Computed values

## CrCo3 [Pm-3m], W substituting for Cr, 1 in 8
LDA results
electronic DOS in a window of about ±0.4 eV centered on the Fermi energy: 1.428 states/eV per atom
electron spin polarization in an energy window around E$_{F}$: 12.06 %
largest single-site spin moment (m$_{max}$): 0.632 Bohr magnetons

## In$_{2}$PdSc(110) surface [C2/m], 4.5 Å film
HSE06 results
theoretical band gap E$_{g}$: 0.00 eV

## Fe$_{2}$Gd [Fd-3m], neutral C$_\text{i}$ defect, 24-atom cell
PBEsol results
largest displacement magnitude among host-lattice atoms: 0.448 Å

## Au$_{3}$AgTa$_{8}$ [P1]
HSE06 results
remark: doubtful: it includes the strain energy of another functional's geometry
formation energy: 0.04 eV atom⁻¹

## Mn5Fe2Ni3 [Cmmm], (110) surface, 4.6 Å film
PBEsol results
remark: doubtful
electron work function: 4.31 eV

## GaS [R-3m], Co substituting for S, 1 in 14
PBEsol+SOC results
total magnetization of the cell: 0.998 Bohr magnetons
largest single-site spin moment (m$_{max}$): 1.198 Bohr magnetons
maximum absolute local orbital moment: 0.801 Bohr magnetons

## InGa7TeSe7 [P3m1], Sb substituting for Se (site 3 of 7), 1 in 21
MACE-MPA-0+D3(BJ) (machine-learned potential) results
energy of substitution: 1.46 eV

## Ge$_{14}$SbSe$_{20}$ [R-3]
rVV10 results
unit cell dimension a: 10.13 Å
lattice constant c: 28.14 Å

## tetragonal CrB(100) surface, 4.3 Å film
PBEsol results
mean nearest-neighbour distance: 1.922 Å
film thickness t from the outermost nuclear positions: 2.893 Å
minimum distance between any two atoms: 1.716 Å

## Zn$_{5}$Hg$_{3}$S$_{8}$ [Pm], neutral V$_\text{S}$ defect (site 7 of 8), 32-atom cell, from the pure elements
PBEsol results
formation enthalpy: 2.30 eV

## Ir$_{2}$HfSc [I4/mmm]
r2SCAN results
V/N: 17.0 Å³ per atom

## NiPdPt2Sn2 [Pm]
mBEEF results
electronic DOS in a window of about ±0.4 eV centered on the Fermi energy: 0.370 states/eV per atom

## AlTa$_{2}$C MAX phase(11-20) surface [P6$_{3}$/mmc], 7.7 Å film
r2SCAN+SOC results
remark: doubtful: it includes the strain energy of another functional's geometry
surface formation energy: 2.97 J m⁻²

## Cu$_{5}$AgNi [I4mm], neutral V$_\text{Cu}$ defect (site 4 of 5), 35-atom cell, from the pure elements
PET-MAD-S 1.6 (machine-learned potential) results
formation enthalpy: 0.99 eV

## Ni$_{4}$Sr$_{3}$Sb$_{4}$ [I-42m], Ca$_\text{Sr}$ defect, 1 in 9
LDA results
electronic DOS in a window of about ±0.4 eV centered on the Fermi energy: 0.665 states/eV per atom

## NiTiGe(010) surface [Pnma], 5.6 Å film
PBEsol results
electron work function: 4.59 eV

## PtHf$_{3}$Se$_{8}$ [C2/m], two-dimensional (2D) nanosheet, 2 layers
r2SCAN+D3(BJ) results
ionization potential: 5.64 eV

## InLuO$_{3}$(100) surface [Pnma], 11.4 Å film
r2SCAN results
conduction band minimum below the vacuum level: 3.84 eV

## cubic antiperovskite SnBa$_{3}$O
r2SCAN results
longitudinal wave velocity of the polycrystalline aggregate: 3.726 km/s
polycrystalline shear wave velocity: 2.220 km/s
elastic Debye temperature θ$_{D}$: 228.9 K

## Pd6NiSn [P4/mmm]
PBEsol results
V/N: 14.6 Å³ per atom

## Ga$_{2}$Cu$_{2}$NiPdZr$_{2}$ [P-4m2], neutral V$_\text{Cu}$ defect (8-fold site), 32-atom cell, from the pure elements
optB88-vdW results
remark: doubtful: it includes the strain energy of another functional's geometry
formation enthalpy: -0.23 eV

## InRh$_{4}$Ca$_{2}$Sb$_{3}$ [C222], Bi$_\text{Sb}$ defect (4-fold site), 1 in 9
HSE12s results
electronic DOS in a window of about ±0.4 eV centered on the Fermi energy: 0.454 states/eV per atom

## Al$_{4}$GaIn$_{3}$P$_{8}$ [P3m1], neutral V$_\text{P}$ defect (site 8 of 8), 48-atom cell, from the pure elements
MACE-MPA-0+D3(BJ) (machine-learned potential) results
formation enthalpy: 3.43 eV

## HgAgSI [Pmma]
PBEsol results
remark: doubtful: it relaxed to a cell whose proportions differ from the given one's by over 8%
V/N: 28.2 Å³ per atom
measured: volume = 29.06 Å³/atom (diffraction)